First-principles data

TiTaN₂(101̄0) surface (space group #164), 7.6-Å-thick slab
functional: r²SCAN+SOC
theoretical energy band gap: 0.00 eV

Zr2SeS3, sheet
functional: DFT-PBE
remark: doubtful: the cell and its end members may not have kept one structure
mixing energy relative to isostructural ZrS₂ and ZrSe₂ sheets: 1.300 meV per atom

NiSi (space group Pmmn)
functional: PET-OMat-S (machine-learned potential)
volume per atom: 11.6 Å³/atom
experimental value: NiSi (Pnma): volume = 12.10 Å³/atom (diffraction)

Zn₂SiGeP₄ (space group #82)
functional: PET-OMat-S (machine-learned potential)
volume per atom: 19.9 Å³/atom

Pb6Te2SSe3 (space group Cm)
functional: revTPSS
formation energy: -0.45 eV atom⁻¹

ordered W₀.₅Mo₀.₅ (space group #65)
functional: DFT-PBE
lattice parameter a: 3.173 Å
lattice parameter b: 4.490 Å
lattice parameter c: 4.483 Å
crystal density: 14.55 g/cm³
mean nearest-neighbour distance: 2.746 Å
closest atom–atom distance: 2.746 Å

chalcopyrite AgGaSe2 (space group I-42d), Mn substituting for Ag, 1 in 8
functional: DFT (LDA)
remark: doubtful: the moment doesn't fit the electron count, so bands are partly filled on this k-mesh
theoretical energy separation between the highest filled and lowest empty states: 0.000 eV

ordered ZrSe₁.₅S₀.₅, free-standing 2D crystal
functional: DFT-PBE
CBM effective mass: 0.37 m₀

Na₂HF(110) surface (space group #123), 7.0-Å-thick slab
functional: PBEsol+D3(BJ)
electron affinity: 0.70 eV

CdZn₂S₂Se(112̄0) surface (space group #156), 7.9-Å-thick slab
functional: Stillinger-Weber (force field)
surface energy: 0.94 J/m²

EuB₆(110) surface (space group #221), 5.8-Å-thick slab
functional: DFT-PBEsol
surface energy: 3.10 J/m²

K2S (space group Fm-3m), (111) surface, 17.0 Å film
functional: DFT (LDA)
IP: 3.47 eV

ordered W₀.₅Mo₀.₅N (space group #25)
functional: DFT-PBE
incompressibility: 355 GPa

InAlNSb (space group #160), C substituting for N, 1 of 7 replaced
functional: DFT (LDA)
lattice parameter a: 3.821 Å
lattice parameter c: 19.73 Å
average distance from the impurity site to its closest neighbour: 1.928 Å
atomic volume change ΔΩ/Ω0: -0.307 %

inverse Heusler Cr₂CoAl(110) surface, 8.1-Å-thick slab
functional: DFT-PBEsol
remark: doubtful
density of states within about 0.2 eV of the Fermi energy: 1.251 states/eV per atom

ordered AlAs₀.₅P₀.₅ (space group #115)
functional: PET-MAD-S 1.6+D3(BJ) (machine-learned potential)
GH: 43.56 GPa
Hill Young's modulus EH: 109.5 GPa
alloy formation enthalpy from the F4̄3m parent compounds AlAs and AlP: 7.380 meV per atom
Poisson's ratio (Hill): 0.256
longitudinal wave velocity of the polycrystalline aggregate: 6.545 km s⁻¹
transverse sound velocity vt of the polycrystalline aggregate: 3.747 km s⁻¹

LaCu₂Ge₂(100) surface (space group #139), 8.5-Å-thick slab
functional: SevenNet-l3i5 (machine-learned potential)
surface energy: 1.11 J/m²

Li₁₁Mg (space group #187), Cu substituting for Li (site 4 of 6), 1 of 44 replaced
functional: DFT-PBEsol
lattice parameter a: 3.066 Å
lattice parameter c: 29.53 Å
average distance from the dopant site to its 12 nearest neighbors: 2.927 Å
atomic volume change ΔΩ/Ω0: -2.593 %

ZnCd₅Te₆ (space group #157)
functional: HSE06@PBE
theoretical largest energy gap near the Fermi level: 1.679 eV
theoretical energy separation between the highest filled and lowest empty states: 1.679 eV

ordered Zr₀.₂₅Ti₀.₇₅O₂ (space group #21)
functional: DFT-PBE
lattice parameter a: 5.448 Å
lattice parameter b: 10.03 Å
lattice parameter c: 5.456 Å
crystal density: 4.042 g/cm³
mean nearest-neighbour distance: 1.956 Å
mean separation ⟨d⟩ between titanium and its 6 closest neighbors: 1.980 Å

HfVSi₄(010) surface (space group #38), 8.9-Å-thick slab
functional: DFT-r2SCAN
surface energy: 1.75 J/m²

BiSbTe3 (space group P2/m), sheet, 1 layer
functional: DFT-HSE06
IP: 5.37 eV

K₂Hg₂BiSb (space group #187), In substituting for Hg (next to 3 Sb), 1 of 8 replaced
functional: DFT-PBE
remark: doubtful: the moment doesn't fit the electron count, so bands are partly filled on this k-mesh
M_tot per cell: 0.553 Bohr magnetons
maximum local spin moment: 0.162 Bohr magnetons

SiSn (space group Imm2), (100) surface, 4.2 Å film, hydrogen-capped
functional: DFT-r2SCAN
IP: 5.07 eV

TaWGe2Si2 (space group Cm)
functional: MACE-MPA-0 (machine-learned potential)
GH: 131.7 GPa
Hill Young's modulus EH: 320.8 GPa
maximum zone-centre vibrational frequency of the computational cell: 333.4 cm^-1
alloy formation enthalpy from the Cm parent compounds WGeSi and TaGeSi: 2.092 meV per atom
Poisson's ratio (Hill): 0.218
longitudinal wave velocity of the polycrystalline aggregate: 5.890 km s⁻¹

ordered Sn₀.₅Ge₂.₅N₄ (space group #6)
functional: HSE06@PBE
theoretical largest energy gap near the Fermi level: 2.987 eV
theoretical energy separation between the highest filled and lowest empty states: 2.987 eV

CoNi₃Si₈ (space group #65), Ag substituting for Ni (site 1 of 2), 1 of 6 replaced
functional: optB88-vdW
substitution energy: 3.30 eV

MnFeO₂(001) surface (space group #141), 8.9-Å-thick slab
functional: LDA (VWN)
remark: doubtful: it includes the strain energy of another functional's geometry
surface energy: 0.90 J/m²

HfTi2TaSi8 (space group Pm), neutral Si vacancy (site 3 of 8), 24-atom cell, from the pure elements
functional: DFT-PBE
formation energy: 0.94 eV

WMoN(110) surface (space group #109), 7.5-Å-thick slab
functional: DFT-PBEsol
density of states within about 0.2 eV of the Fermi energy: 0.612 states/eV per atom

IrTe2 (space group P-3m1), sheet, 2 layers
functional: PBE+D3(BJ)
cleavage energy: 1.09 J/m²

InTe(101) surface (space group #140), 8.1-Å-thick slab
functional: DFT-PBE
remark: doubtful: it includes the strain energy of another functional's geometry
surface energy: 0.32 J/m²